First-principles data

## Fe1 Ni9 Pt2 (P4/mmm, no. 123), +3% biaxial strain in the (110) plane
LAK results
net magnetic moment: 0.9 μB per atom

## ordered GeS0.5Se0.5 (R-3m, no. 166)
PET-OMat-S (machine-learned potential) results
shear modulus (Hill average): 33.93 GPa
Young's modulus (Hill average): 85.10 GPa
elastic constant C11: 102.3 GPa
elastic constant C12: 29.07 GPa
elastic constant C13: 43.37 GPa
elastic constant C33: 83.02 GPa

## SrPbRu2O6 (Pmma), Pmma order with 67% unlike pairs
PBEsol results
remark: doubtful: it includes the strain energy of another functional's geometry
formation energy: -1.6 eV per atom

## Li2SbNbO6 (P4/m)
PBEsol results
bulk modulus: 154 GPa

## V2Mo2O11 (R-3m), -1% uniaxial strain along [0001]
PBE+D3(BJ) results
mean transverse strain: 0.120 %

## Mo3 S8 Ti1 (P-6m2, no. 187)
GFN1-xTB (tight binding) results
remark: doubtful: it relaxed to a cell whose proportions differ from the given one's by over 8%
lowest optical phonon at the zone centre (negative if imaginary): 13.20 cm⁻¹

## Al2B2N3P (R3m)
PBE+D3 results
density of states within about 0.2 eV of the Fermi level: 0.065 states/eV per atom

## ScInN2 (P4/mmm), at 3 GPa
PBE results
change in volume: -1.616 %

## ordered ScGa0.5Al0.5O3 (P-6m2, no. 187)
PBEsol results
theoretical smallest direct gap: 3.374 eV

## ordered ZnSn0.5Ge0.5O3 (R3, no. 146), -0.75% biaxial strain in the (10-10) plane
rigid-ion Morse (force field) results
volume: 10 Å³ per atom

## lead scandium tantalate (P4/mmm, no. 123)
GW (G₀W₀@PBE) results
remark: doubtful: the step to a band edge, which was taken from another method's bands, may not hold here
theoretical band gap: 2.6 eV

## ordered InP0.875As0.125 (Cm, no. 8), -3% biaxial strain in the (010) plane, other dimensions held
r2SCAN results
mean distance to the nearest neighbour: 2.505 Å
shortest distance from P to its first shell of neighbours: 2.495 Å
longest distance from P to its first shell of neighbours: 2.522 Å

## Sb2 Se2 Te1, 2D slab
PET-OMAD-S (machine-learned potential) results
lowest optical phonon at the zone centre (negative if imaginary): 45.86 cm⁻¹

## Ag2 Au1 Cu2 In7 (P2, no. 3), -1% biaxial strain in the (001) plane
WC results
density of states within about 0.4 eV of the Fermi level: 0.356 states/eV per atom

## Al1 C1 Mn3 (Pm-3m, no. 221)
revPBE results
net magnetic moment: 0.8 μB per atom
expt.: saturation moment per atom 0.726 μB (powder, 77 K, Faraday balance)

## ZnHgCl4 (P-4m2)
PBE+D3(BJ) results
density: 4.279 g/cm³
mean distance to the nearest neighbour: 2.416 Å
lattice constant a: 3.824 Å
lattice constant c: 10.82 Å
mean distance from the Zn site to its 4 nearest neighbours: 2.308 Å

## Cd1 Hf2 O6 Sr1 (Fm-3m, no. 225)
SevenNet-l3i5 (machine-learned potential) results
remark: without LO-TO splitting
highest zone-center phonon frequency: 864 cm⁻¹

## Mg1 Mn1 Te2 (Cm, no. 8), +2.25% uniaxial strain along [001], other dimensions held
PBEsol results
mean distance to the nearest neighbour: 2.718 Å
shortest distance from Te to its first shell of neighbours: 2.695 Å
longest distance from Te to its first shell of neighbours: 2.834 Å

## H3 Li1 Pb1 (Pm-3m, no. 221), on the lattice of LiBaH3
LAK results
Poisson's ratio (Hill average): 0.115
longitudinal speed of sound in a polycrystal: 3.207 km/s
transverse speed of sound in a polycrystal: 2.115 km/s
elastic Debye temperature: 290.6 K

## C3 Cr1 Nb1 Ta1 (Amm2, no. 38), spins ferromagnetic
RPBE results
remark: doubtful: it includes the strain energy of another functional's geometry
formation energy: -0.3 eV per atom

## Ge1 O6 Si2 (C222, no. 21), +1% biaxial strain in the (001) plane
PBE results
remark: doubtful
hole mass (harmonic mean over directions): 2.857 m_e

## CrTi2VC4 (C2/m), -0.8% biaxial strain in the (100) plane
r2SCAN results
longest distance from Ti to its first shell of neighbours: 2.130 Å
strain normal to the (100) plane: 0.458 %

## Al1 Bi1 H6 (Fm-3m, no. 225)
PBEsol results
volume: 14 Å³ per atom

## Nb1 Si8 W3 (Cmmm, no. 65), +1% uniaxial strain along [010]
PBEsol results
longest distance from Si to its first shell of neighbours: 2.665 Å
mean transverse strain: -0.200 %

## N2 S1 Zr2 (P63/mmc, no. 194), +1.5% uniaxial strain along [1-100]
LDA results
static dielectric constant: 22

## GaSbSTe2, sheet
LDA results
density of states within about 0.2 eV of the Fermi level: 0.341 states/eV per atom

## Co1 Fe1 Mn1 Pd1 (Amm2, no. 38)
PBE results
volume: 13 Å³ per atom

## Sn2SSe, sheet, +2.4% uniaxial strain along a shortest lattice vector, other dimensions held
PBE results
energy relative to the unstrained cell: 3.603 meV/atom
uniaxial stress, positive in tension: 1.056 N/m

## Bi4 I1 N1 (P3m1, no. 156)
LDA results
volume: 28 Å³ per atom

## Cl2 Li5 P1 S4 (Amm2, no. 38), +1% biaxial strain in the (001) plane, other dimensions held
r2SCAN results
theoretical band gap: 3.2 eV

## Cu1 H6 Mg1 Sn2 (Amm2, no. 38)
MACE-MPA-0 (machine-learned potential) results
volume: 14 Å³ per atom

## ZrSiO4 (P63mc), +2% biaxial strain in the (0001) plane
SevenNet-0 (machine-learned potential) results
energy relative to the unstrained cell: 6.936 meV/atom
mean in-plane stress, positive in tension: 2.365 GPa